DFT results

| Formula | Symmetry | Case | experimental value | Theory | Result |
|---|---|---|---|---|---|
| Ga5AlAs6 | Cm | -0.75% biaxial strain in the (001) plane | - | PBE | unit-cell parameter a 7.004 Å; b-axis lattice constant 12.13 Å; c-axis lattice parameter 7.073 Å; theoretical density 4.831 g/cm³; average distance from each atom to its closest neighbor 2.480 Å; smallest first-neighbour distance of aluminum 2.471 Å |
| Ir2PtPdSi4 (iridium platinum palladium silicide) | Pm | (001)-plane biaxial strain: -0.8% | - | r2SCAN | unit-cell parameter a 5.422 Å; b-axis lattice constant 3.498 Å; c-axis lattice parameter 6.108 Å; theoretical density 11.44 g/cm³; average distance from each atom to its closest neighbor 2.406 Å; smallest first-neighbour distance of platinum 2.437 Å |
| intermetallic TiTaNbRu3 | Amm2 | (010)-plane biaxial strain: -1.2% | - | r2SCAN | unit-cell parameter a 3.026 Å; b-axis lattice constant 4.475 Å; c-axis lattice parameter 13.42 Å; theoretical density 11.42 g/cm³; average distance from each atom to its closest neighbor 2.646 Å; smallest first-neighbour distance of titanium 2.587 Å |
| HfPtS4 (hafnium platinum sulfide) | P2/m | - | - | PBE+D3(BJ) | unit-cell parameter a 5.633 Å; b-axis lattice constant 3.589 Å; c-axis lattice parameter 5.862 Å; theoretical density 7.035 g/cm³; average distance from each atom to its closest neighbor 2.441 Å; conventional-cell β 92.29 deg |
| anti-K2NiF4-type Ca4Sb2O | - | - | a = 4.677 Å | PBEsol | unit-cell parameter a 4.649 Å; c-axis lattice parameter 16.14 Å; theoretical density 3.997 g/cm³; average distance from each atom to its closest neighbor 2.658 Å; smallest first-neighbour distance of antimony 3.157 Å; distance from antimony to the furthest atom in its first coordination sphere 3.313 Å |
| intermetallic MnFeNi6 | P4/mmm | - | - | PBEsol | unit-cell parameter a 3.500 Å; c-axis lattice parameter 6.998 Å; theoretical density 8.967 g/cm³; average distance from each atom to its closest neighbor 2.461 Å |
| CdHgSTe | P3m1 | - | - | PBEsol | unit-cell parameter a 4.373 Å; c-axis lattice parameter 7.172 Å; theoretical density 6.609 g/cm³; average distance from each atom to its closest neighbor 2.605 Å; smallest first-neighbour distance of cadmium 2.516 Å; distance from cadmium to the furthest atom in its first coordination sphere 2.762 Å |
| alpha-Zn3V2O8 | - | - | a = 6.088, b = 11.489, c = 8.28 Å (single crystal, single-crystal X-ray diffraction, on the paper's own axes), density 5000 kg/m³, or 5 g/cm³ | r2SCAN | unit-cell parameter a 6.060 Å; b-axis lattice constant 11.56 Å; c-axis lattice parameter 8.259 Å; theoretical density 4.889 g/cm³; average distance from each atom to its closest neighbor 1.793 Å; smallest first-neighbour distance of oxygen 1.703 Å |
| ordered WSe0.5Te1.5 | P-3m1 | at 1 GPa | - | PBE+D3(BJ) | unit-cell parameter a 3.420 Å; c-axis lattice parameter 26.67 Å; theoretical density 10.20 g/cm³; average distance from each atom to its closest neighbor 2.656 Å; smallest first-neighbour distance of tellurium 2.705 Å; distance from tellurium to the furthest atom in its first coordination sphere 2.712 Å |
| intermetallic LaNiZn | P-62m | - | a = 7.285, c = 3.938 Å (single crystal, single-crystal diffraction) | PBEsol | unit-cell parameter a 7.115 Å; c-axis lattice parameter 3.900 Å; theoretical density 7.663 g/cm³; average distance from each atom to its closest neighbor 2.719 Å |
| ScInGa2O6 (scandium indium gallium oxide) | R3 | R3 ordered phase, 25% dissimilar pairs | - | PBEsol | unit-cell parameter a 5.193 Å; c-axis lattice parameter 14.04 Å; theoretical density 6.008 g/cm³; average distance from each atom to its closest neighbor 1.977 Å |
| Zn2SnSiO6 | R3 | - | - | PBEsol | unit-cell parameter a 5.078 Å; c-axis lattice parameter 13.69 Å; theoretical density 6.090 g/cm³; average distance from each atom to its closest neighbor 1.876 Å; smallest first-neighbour distance of oxygen 1.787 Å; distance from oxygen to the furthest atom in its first coordination sphere 2.033 Å |
| Ge2BiSb3Te8 | Cm | - | - | rev-vdW-DF2 | unit-cell parameter a 26.64 Å; b-axis lattice constant 4.296 Å; c-axis lattice parameter 7.501 Å; theoretical density 6.766 g/cm³; average distance from each atom to its closest neighbor 2.994 Å; conventional-cell β 95.57 deg |
| Ta2O5 (tantalum oxide) | Cmmm | +4.5% uniaxial strain parallel to [001] | unstrained Ta2O5 (orthorhombic): density 8.02 g/cm³ (theoretical density) | PBE | unit-cell parameter a 3.854 Å; b-axis lattice constant 13.13 Å; c-axis lattice parameter 4.064 Å; theoretical density 7.136 g/cm³; average distance from each atom to its closest neighbor 1.970 Å; smallest first-neighbour distance of tantalum 1.909 Å |
| Si4C3Ge | Amm2 | - | - | PBEsol | unit-cell parameter a 3.169 Å; b-axis lattice constant 6.681 Å; c-axis lattice parameter 9.459 Å; theoretical density 3.666 g/cm³; average distance from each atom to its closest neighbor 1.954 Å |
| Zn4As2S | P4/mmm | - | - | PBE | unit-cell parameter a 5.200 Å; c-axis lattice parameter 5.139 Å; theoretical density 5.299 g/cm³; average distance from each atom to its closest neighbor 2.574 Å |
| intermetallic Au3CuSn4 | Pmma | - | - | PBEsol | unit-cell parameter a 5.446 Å; b-axis lattice constant 4.230 Å; c-axis lattice parameter 14.96 Å; theoretical density 10.88 g/cm³; average distance from each atom to its closest neighbor 2.739 Å |
| Ta2NbC3 (tantalum niobium carbide) | P-3m1 | at 1.5 GPa | - | PBE | unit-cell parameter a 3.164 Å; c-axis lattice parameter 7.745 Å; theoretical density 12.14 g/cm³; average distance from each atom to its closest neighbor 2.229 Å; smallest first-neighbour distance of niobium 2.246 Å; distance from niobium to the furthest atom in its first coordination sphere 2.246 Å |
| Nd2ZnTiO6 (neodymium zinc titanium oxide) | P4/mmm | - | - | PBEsol | unit-cell parameter a 3.844 Å; c-axis lattice parameter 7.878 Å; theoretical density 7.100 g/cm³; average distance from each atom to its closest neighbor 2.057 Å |
| MgCuPCl | I-4m2 | - | - | PBE | unit-cell parameter a 4.935 Å; c-axis lattice parameter 12.35 Å; theoretical density 3.406 g/cm³; average distance from each atom to its closest neighbor 2.494 Å |
| Ti4Cr2Ge5 | Ibam | - | - | PBE | unit-cell parameter a 7.862 Å; b-axis lattice constant 16.55 Å; c-axis lattice parameter 5.050 Å |
| LaBiFe2O6 (lanthanum bismuth iron oxide) | R3 | (0001)-plane biaxial strain: -1.6% | - | r2SCAN | unit-cell parameter a 5.515 Å; c-axis lattice parameter 13.89 Å; theoretical density 7.563 g/cm³; average distance from each atom to its closest neighbor 2.035 Å; smallest first-neighbour distance of bismuth 2.336 Å; distance from bismuth to the furthest atom in its first coordination sphere 2.400 Å |
| 1T-HfS2 | P-3m1 | - | a = 3.635, c = 5.856 Å, density 6.03 g/cm³ | PBE+D3(BJ) | unit-cell parameter a 3.598 Å; c-axis lattice parameter 5.755 Å; theoretical density 6.242 g/cm³; average distance from each atom to its closest neighbor 2.536 Å; smallest first-neighbour distance of sulfur 2.536 Å; distance from sulfur to the furthest atom in its first coordination sphere 2.536 Å |
| PbCdSe2 (lead cadmium selenide) | Pmn2_1 | - | - | PBEsol | unit-cell parameter a 4.032 Å; b-axis lattice constant 7.241 Å; c-axis lattice parameter 7.194 Å; theoretical density 7.551 g/cm³; average distance from each atom to its closest neighbor 2.819 Å |